Crystal  Space group  System  measured  Functional  Remark  Result
GaAlN2  Cm  -  -  HSE06@PBE  -  computed minimum direct band gap 4.281 eV
CeIr3B  Pm-3m, #221  (001) plane strained biaxially by -1.6%  -  r²SCAN  -  computed energy band gap 0.00 eV
Ti2W2CoAl7  Imm2, #44  -  -  r²SCAN  -  enthalpy of formation -0.21 eV/atom
Zr2TiMoN4  P2/m, #10  -  -  PET-MAD-S 1.6 (machine-learned potential)  without LO-TO splitting  top zone-centre optical mode 560 cm-1
TaCl4  C2/m, #12  -  -  HSE  -  computed energy band gap 2.12 eV
BaCaSbH  P63mc  -  -  optB88-vdW  -  elastic stiffness c33 33.62 GPa; elastic stiffness c44 19.22 GPa; Poisson's ratio (Hill) 0.289; polycrystalline longitudinal sound velocity 3.512 km s⁻¹; transverse sound velocity vt of the polycrystalline aggregate 1.912 km s⁻¹; ΘD (elastic) 199.1 K
C4H5BrN2O  P-1, #2  -  volume 11.53 Å³/atom (293 K, diffraction)  rVV10  -  average volume per atom 10.8 Å3/atom
Nb2AlC MAX phase  -  -  -  GGA-PBEsol  -  average volume per atom 14.3 Å3/atom
ScInAl2N4  P4/mmm, #123  in the unit cell of ScInGa2N4  -  HSE06+BSE  -  n(589 nm) with excitonic effects 2.781
Zr3Co4Ge4  Immm, #71  -  -  PET-OMat-S (machine-learned potential)  without LO-TO splitting  top zone-centre optical mode 294 cm-1
MgPb3Sn2Se6  P3m1  -1% uniaxial strain along [11-20]  -  r²SCAN  -  mean transverse strain ε_trans 0.305 %
UAsSe  I4/mmm  -  UAsSe (P4/nmm): saturation moment per atom 0.43 μB (4.2 K, spontaneous moment from easy-axis magnetisation)  PBEsol+SOC  -  total magnetic moment per atom 0.54 Bohr magnetons per atom
Y2ScInN4  Pmm2, #25  -  -  GGA-PBEsol  -  enthalpy of formation -1.39 eV/atom
MgMnPd6  I4mm, #107  -  -  GGA-PBEsol  -  enthalpy of formation -0.32 eV/atom
Ba3FeTa2O9  P-3m1  -1.5% biaxial strain in the (0001) plane  -  r²SCAN  -  average volume per atom 13.4 Å3/atom
Ag5Si  Amm2, #38  [100] axis strained by +3%, remaining dimensions unchanged  -  SOGGA  -  electronic density of states near the Fermi level (within about 0.2 eV) 0.313 states/eV per atom
CrRuIrGa  R3m, #160  -1% [1-100] uniaxial strain  -  HSEsol  doubtful  computed energy band gap 0.26 eV
AgAlO2  R-3m  on the lattice of AgGaO2  unstrained AgAlO2 (3-layer polytype, R-3m): band gap 3.2 eV (powder, diffuse reflectance)  LDA  -  computed energy band gap 1.26 eV
Zr3TiC2Sn2  P3m1, #156  -  -  GGA-PBEsol  -  average volume per atom 16.8 Å3/atom
HfTaV2O6  R3  at 20 GPa  -  r²SCAN  -  unit-cell parameter a 4.989 Å; c lattice constant 14.46 Å; density ρ 8.907 g/cm^3; mean NN distance 1.999 Å; shortest center-to-vertex distance in the V coordination polyhedron 2.000 Å; longest V bond length in the first coordination shell 2.077 Å
Rb4HgP2  R-3m  on the lattice of K4HgP2  -  GGA-PBEsol  -  computed energy band gap 0.96 eV
Ir2Co8NiPt  C2  -  -  PBEsol+DMFT  -  largest long-lived d-shell local moment in the paramagnetic state 0.846 μB; largest equal-time local magnetic moment of any d shell 1.651 μB; quasiparticle mass enhancement 1/Z 2.040
Cs2IrCl2Br4  I4/mmm, #139  -  -  SevenNet-0 (machine-learned potential)  -  elastic stiffness c44 3.25 GPa; Poisson's ratio (Hill) 0.364; polycrystalline longitudinal sound velocity 1.776 km s⁻¹; transverse sound velocity vt of the polycrystalline aggregate 0.822 km s⁻¹; ΘD (elastic) 83.63 K
Ti4CrN4  I4/m, #87  (001) plane strained biaxially by +3.6%  -  GGA-PBEsol  -  average volume per atom 10.4 Å3/atom
Hf3FeIr2  P4/mmm, #123  -  -  r²SCAN+rVV10  doubtful  total magnetic moment per atom 0.29 Bohr magnetons per atom
Ag3CuSe2  R32, #155  -  -  BEEF-vdW  -  average volume per atom 22.7 Å3/atom
Al7NSb6  I-4m2  -  -  PET-OMat-S (machine-learned potential)  -  frequency of the lowest Γ-point optical mode (negative values denote imaginary frequencies) -148.4 cm-1
Ca2TaO3  Immm, #71  pressurized to 4 GPa  -  AM05  -  computed energy band gap 0.00 eV
K6AsBi  P-6m2, #187  (10-10) plane strained biaxially by -1%  -  r²SCAN  -  computed minimum direct band gap 0.502 eV
K2O  P4_2/mnm, #136  -  K2O (Fm-3m): formation enthalpy -361.5 kJ/mol (298 K)  HSE  doubtful: it includes the strain energy of another functional's geometry  enthalpy of formation -0.95 eV/atom
ZnAs2F12  P-1, #2  -  -  r²SCAN+D3(BJ)  doubtful  mh* (harmonic average over directions) 4.673 m₀
TiWCSi  R3m, #160  biaxially strained by +2.4% in the (0001) plane, cell otherwise fixed  -  r²SCAN  -  electronic density of states near the Fermi level (within about 0.2 eV) 0.651 states/eV per atom; Fermi velocity averaged over the Fermi surface 3.646 10⁵ m/s; strain energy 16.38 meV atom⁻¹; direction-averaged in-plane stress σip (positive for tension) 8.256 GPa